First-principles data

DFT (LDA) run on ZrTiN2 (space group P-6m2) (remark: doubtful) finished: mean Fermi velocity = 4.126 10⁵ m/s
DFT (PBE) run on β-AlNi finished: volume = 12.1 Å³/atom; vs measured: volume = 11.96 Å³/atom (diffraction)
DFT (PBEsol) run on GaAgOSe (space group Pm) finished: density = 6.186 g/cm³, mean distance to the nearest neighbour = 2.130 Å, lattice constant a = 4.375 Å, lattice constant b = 3.488 Å, lattice constant c = 9.631 Å, β of the conventional cell = 95.39 °
DFT (PBEsol) run on LaAs (space group Fm-3m), on the lattice of LaP (remark: doubtful) finished: density of states within about 0.2 eV of the Fermi level = 0.133 states/eV per atom